DFT results

| compound | space group | expt. | functional | result |
|---|---|---|---|---|
| Pr2Te4O11 | C2/c | - | r2SCAN0 | unit cell dimension a 12.681 Å; lattice constant b 5.263 Å; length of lattice vector c 16.393 Å; unit-cell angle β 105.23 deg |
| orthorhombic LiClO4 | Pnma | a = 8.657, b = 6.913, c = 4.832 Å (diffraction, on the paper's own axes) | rev-vdW-DF2 | unit cell dimension a 8.695 Å; lattice constant b 6.792 Å; length of lattice vector c 4.841 Å |
| jadarite (NaLiHSiB3O8) | - | - | PBE0 | unit cell dimension a 6.777 Å; lattice constant b 13.850 Å; length of lattice vector c 7.726 Å; unit-cell angle β 124.39 deg |
| monoclinic BaGa2Ge2O8 | P21/c | - | PBE0 | unit cell dimension a 8.794 Å; lattice constant b 9.968 Å; length of lattice vector c 9.423 Å; unit-cell angle β 90.40 deg |
| BaIrO3 | Pm-3m | a = 4.101 Å (diffraction) | PBE0 | unit cell dimension a 4.007 Å |
| hexagonal Y5Sn3 intermetallic | P63/mcm | a = 8.902, c = 6.536 Å (precipitate in Ti alloy) | HSE06+D3 | unit cell dimension a 8.812 Å; length of lattice vector c 6.433 Å |
| LaRh | Cmcm | - | GGA-PBE | unit cell dimension a 3.996 Å; lattice constant b 11.417 Å; length of lattice vector c 4.194 Å |
| TlSe-type TlS | - | a = 7.79, c = 6.8 Å (TlSe type (B37), tetragonal, X-ray diffraction) | r2SCAN+rVV10 | unit cell dimension a 7.761 Å; length of lattice vector c 6.855 Å |
| cuprostibite (Cu2Sb) | - | a = 4.001, c = 6.103 Å (295 K, powder XRD) | revPBE+D3 | unit cell dimension a 3.897 Å; length of lattice vector c 6.037 Å |
| monoclinic NiP2 | - | a = 6.374, b = 5.616, c = 5.629 Å (single crystal, 100 K, single-crystal X-ray diffraction, on the paper's own axes) | PBE+U | unit cell dimension a 6.560 Å; lattice constant b 5.617 Å; length of lattice vector c 5.649 Å; unit-cell angle β 119.19 deg |
| PdSe | P42/mbc | a = 11.565, c = 6.998 Å (153 K, diffraction) | rev-vdW-DF2 | unit cell dimension a 11.709 Å; length of lattice vector c 7.062 Å |
| Nd3Ni13B2 | P6/mmm | a = 5.023 Å (298 K) | r2SCAN meta-GGA | unit cell dimension a 4.995 Å; length of lattice vector c 10.829 Å |
| monoclinic TaNi3 | - | a = 4.532, b = 5.125, c = 8.632 Å (quoted cell, on the paper's own axes) | BEEF-vdW | unit cell dimension a 4.563 Å; lattice constant b 5.147 Å; length of lattice vector c 8.683 Å; unit-cell angle β 100.80 deg |
| full-Heusler Cu2MnIn | - | a = 6.187 Å (diffraction) | LAK | unit cell dimension a 6.309 Å |
| rhombohedral lithium calcium osmium oxide LiCa3OsO6 | R-3c | a = 9.274, c = 10.78 Å (290 K, diffraction) | rVV10 | unit cell dimension a 9.339 Å; length of lattice vector c 10.827 Å |
| cubic HoRh2 intermetallic | Fd-3m | a = 7.426 Å (C15 Cu2Mg type) | optB88-vdW | unit cell dimension a 7.502 Å |